PBE0 run on InAlPAs [Pmm2] finished: calculated minimum direct band gap = 2.550 eV
r²SCAN run on IrCo3Si4 [R3], +1.5% [0001]/[1-100] shear strain finished: average nearest-neighbor distance ⟨d_NN⟩ = 2.321 Å, minimum first-shell coordination distance d_min of Co = 2.291 Å, longest Co–neighbour distance in the first coordination sphere = 2.804 Å
r²SCAN run on Na6ZnSn2 [C2/m] (remark: doubtful: the gap is so narrow that the bands may be crossed or inverted) finished: calculated band gap E_g = 0.1 eV
PBE run on platinum silicide [P213] finished: volume = 15 Å3/atom [experiment: PtSi (Pnma): volume 14.79 Å³/atom (diffraction)]